{"compound": "SnZnCs₂Se₄", "space_group": "I4̄2m, #121", "method": "r2SCAN+rVV10", "calculated band gap [eV]": 2.0}
{"compound": "Th2Fe2Cl", "space_group": "P63/mmc", "method": "r2SCAN meta-GGA", "calculated band gap [eV]": 0.0}
{"compound": "TlAgV₂O₁₂P₂", "space_group": "P1̄, #2", "method": "HSE06 hybrid DFT", "calculated band gap [eV]": 2.3}
{"compound": "Be₄Zn₃O₇", "space_group": "P6₃, #173", "method": "DD-RSH-CAM with spin-orbit coupling", "calculated band gap [eV]": 6.9}
{"compound": "NbCa₄Li₁₀NaSi₄S₂₀", "space_group": "I222, #23", "method": "HSE06 hybrid DFT", "calculated band gap [eV]": 2.6}
{"compound": "NaMgAl13Te20", "space_group": "P1", "method": "DD-RSH-CAM with spin-orbit coupling", "calculated band gap [eV]": 2.5}
{"compound": "VCu₂RbS₄", "space_group": "Ama2, #40", "method": "HSE06 hybrid DFT", "calculated band gap [eV]": 2.1, "experimental value": "band gap 1.45 eV (optical measurement)"}
{"compound": "CdCa₃O₄", "space_group": "P4/nmm, #129", "method": "HSE06 hybrid DFT", "calculated band gap [eV]": 2.0}
{"compound": "SrCaZr2O6", "space_group": "R-3", "method": "B3LYP", "calculated band gap [eV]": 6.8}
{"compound": "AlLiC", "space_group": "F4̄3m, #216", "method": "an optimally tuned hybrid", "calculated band gap [eV]": 1.8}
{"compound": "BiAsO₄", "space_group": "P2₁/m, #11", "method": "r2SCAN+D4", "calculated band gap [eV]": 4.1}
{"compound": "NdHfGeTaO₈", "space_group": "C2, #5", "method": "HSE06 hybrid DFT", "remark": "4f levels left out", "calculated band gap [eV]": 5.5}
{"compound": "GaAuO₂", "space_group": "R3̄m, #166", "method": "r2SCAN meta-GGA", "calculated band gap [eV]": 0.2}
{"compound": "RbGeCl₃", "space_group": "P2₁/m, #11", "method": "r2SCAN+rVV10", "calculated band gap [eV]": 4.0, "experimental value": "optical gap 3.9 eV (powder, UV-visible absorption edge)"}
{"compound": "WGa₂N₄", "space_group": "Fd3̄m, #227", "method": "r2SCAN meta-GGA", "calculated band gap [eV]": 2.0}
{"compound": "YZrCu2As3", "space_group": "R3m", "method": "r2SCAN meta-GGA", "calculated band gap [eV]": 0.0}
{"compound": "InCuSi₂As₄", "space_group": "I4̄, #82", "method": "HSE06 hybrid DFT", "calculated band gap [eV]": 1.4}
{"compound": "LuNbO4", "space_group": "C2/m", "method": "HSE06 hybrid DFT", "calculated band gap [eV]": 4.9}
{"compound": "Pt₃K₂Sb₃", "space_group": "P6₃/mcm, #193", "method": "HSE06 hybrid DFT", "calculated band gap [eV]": 0.0}
{"compound": "YB₃O₆", "space_group": "P1̄, #2", "method": "r2SCAN+rVV10", "calculated band gap [eV]": 5.8}
{"compound": "BiCu16Ga8Al7Te32", "space_group": "P-4", "method": "HSEsol", "calculated band gap [eV]": 1.4}
{"compound": "stannite HgCu₂SiTe₄", "space_group": "I4̄2m, #121", "method": "r2SCAN meta-GGA", "calculated band gap [eV]": 0.3}
{"compound": "NiZrW3O12", "space_group": "R-3", "method": "HSE06 hybrid DFT", "calculated band gap [eV]": 5.0}
{"compound": "Co₈Fe", "space_group": "P3̄1m, #162", "method": "r2SCAN meta-GGA", "calculated band gap [eV]": 0.0}